DFT results

We ran PBEsol on the (010) surface of Sn2Si3C4Ge (Imm2) (5.1 Å film) and found that its mean density of states in a window of roughly ±0.2 eV centred on E_F is 0.453 states/eV per atom.

When a (110)-oriented surface of SrLaCoH6 (F-43m) (10.3-Å-thick slab) is calculated with LDA, the mean density of states in a window of roughly ±0.2 eV centred on E_F is 0.448 states/eV per atom, the spin polarisation near the Fermi level is 17.67 % and the maximum local spin moment is 0.241 Bohr magnetons.

We ran PBEsol on the (110) surface of Ni4InSb (Cmcm) (10.9 Å film) and found that its mean density of states in a window of roughly ±0.2 eV centred on E_F is 0.701 states/eV per atom.

We ran PBEsol on Ca4Ag2Ga (R-3m) and found that its mean density of states in a window of roughly ±0.2 eV centred on E_F is 0.570 states/eV per atom.

We ran vdW-DF3-opt1 on Sc5ZrIn4 (P4/mmm) and found that its mean density of states in a window of roughly ±0.2 eV centred on E_F is 0.835 states/eV per atom.

When a (110)-oriented surface of LiBi (P4/mmm) (7.1-Å-thick slab) is calculated with PBEsol, the mean density of states in a window of roughly ±0.2 eV centred on E_F is 0.464 states/eV per atom.

When a (110)-oriented surface of IrIn3 (Pnma) (5.5-Å-thick slab) is calculated with PBEsol, the mean density of states in a window of roughly ±0.2 eV centred on E_F is 0.486 states/eV per atom.

We ran HSE12s on Pd2TeSe6 (P-31m) and found that its mean density of states in a window of roughly ±0.2 eV centred on E_F is 0.357 states/eV per atom.

When a (0001)-oriented surface of Pt2Ga2Al (P-3m1) (10.3-Å-thick slab) is calculated with r2SCAN+SOC, the mean density of states in a window of roughly ±0.2 eV centred on E_F is 0.186 states/eV per atom.

When the (100) surface of Mn4RhCo3 (I4/mmm) (4.0 Å film) is calculated with r2SCAN, the mean density of states in a window of roughly ±0.2 eV centred on E_F is 0.564 states/eV per atom, the spin polarisation near the Fermi level is -33.05 % and the maximum local spin moment is 4.181 Bohr magnetons.

When a (11-20)-oriented surface of SrIrZnSn (R3m) (8.8-Å-thick slab) is calculated with optB86b-vdW, the mean density of states in a window of roughly ±0.2 eV centred on E_F is 0.441 states/eV per atom.

When a (010)-oriented surface of VNiSi (Pnma) (7.0-Å-thick slab) is calculated with PBEsol, the mean density of states in a window of roughly ±0.2 eV centred on E_F is 0.818 states/eV per atom, the spin polarisation near the Fermi level is 20.71 % and the maximum local spin moment is 1.311 Bohr magnetons.

When the (10-10) surface of Mg5Bi (R32) (9.6 Å film) is calculated with r2SCAN+D3(BJ)-ATM, the mean density of states in a window of roughly ±0.2 eV centred on E_F is 0.462 states/eV per atom.

When the (100) surface of BaPt2Ga2 (P4/nmm) (8.9 Å film) is calculated with HISS, the mean density of states in a window of roughly ±0.2 eV centred on E_F is 0.371 states/eV per atom.

We ran HSE03 on a thin film exposing the (100) face of NbPt3 (~9 Å thick, outermost Pt replaced by Ni) and found that its mean density of states in a window of roughly ±0.2 eV centred on E_F is 0.538 states/eV per atom.

When Mn3Pt (Pm-3m) is calculated with r2SCAN, the mean density of states in a window of roughly ±0.2 eV centred on E_F is 1.119 states/eV per atom, the Fermi-surface average of v_F is 2.823 10⁵ m/s, the spin polarisation near the Fermi level is 37.10 % and the maximum local spin moment is 3.072 Bohr magnetons. Experimentally, Mn3Pt (Pm-3m) has an ordered moment of 3 μB (for Mn, give or take 0.3, at 77 K, by neutron diffraction, on a powder).